{"formula": "Co7Nb", "sg": "Fm-3m, cubic", "xc": "PET-OMat-S (machine-learned potential)", "heat of formation [eV atom⁻¹]": 0.0}
{"formula": "Cs2TlI3", "sg": "Immm", "xc": "hybrid DFT (HSE06)", "heat of formation [eV atom⁻¹]": -1.4}
{"formula": "SnCdPb2Se2S2", "sg": "Pm, monoclinic", "xc": "MACE-MPA-0 (machine-learned potential)", "heat of formation [eV atom⁻¹]": -0.5}
{"formula": "SiC", "sg": "P6_3/mmc, hexagonal", "xc": "hybrid DFT (HSE06)", "remark": "doubtful: it includes the strain energy of another functional's geometry", "heat of formation [eV atom⁻¹]": 0.3, "experiment": "SiC (F-43m): formation enthalpy -73.1 kJ/mol (give or take 0.033, at 298 K)"}
{"formula": "ordered Sn0.5Si0.5O2", "sg": "Cmmm, orthorhombic", "xc": "DFT (PBEsol)", "heat of formation [eV atom⁻¹]": -2.1}
{"formula": "FeBi2TiO6", "sg": "R3, rhombohedral", "xc": "hybrid DFT (HSE06)", "heat of formation [eV atom⁻¹]": -1.8}
{"formula": "Ir2Si", "sg": "P-62m", "xc": "DFT-LDA", "remark": "doubtful: it includes the strain energy of another functional's geometry", "heat of formation [eV atom⁻¹]": -0.4}
{"formula": "Pt8Ru", "sg": "I4/mmm, tetragonal", "xc": "TM", "remark": "doubtful: it includes the strain energy of another functional's geometry", "heat of formation [eV atom⁻¹]": 0.0}
{"formula": "Lu2Sr3O5Te", "sg": "P4/mmm, tetragonal", "xc": "SevenNet-l3i5 (machine-learned potential)", "heat of formation [eV atom⁻¹]": -2.9}
{"formula": "Zn4PbS3Se2", "sg": "R3m, rhombohedral", "xc": "hybrid DFT (HSE06)", "heat of formation [eV atom⁻¹]": -0.8}
{"formula": "Al6BAs7", "sg": "R3m", "xc": "PBEsol+D3(BJ)", "remark": "doubtful: it includes the strain energy of another functional's geometry", "heat of formation [eV atom⁻¹]": -0.2}
{"formula": "AcCsSe2", "sg": "P6_3/mmc, hexagonal", "xc": "DFT (PBEsol)", "heat of formation [eV atom⁻¹]": -1.8}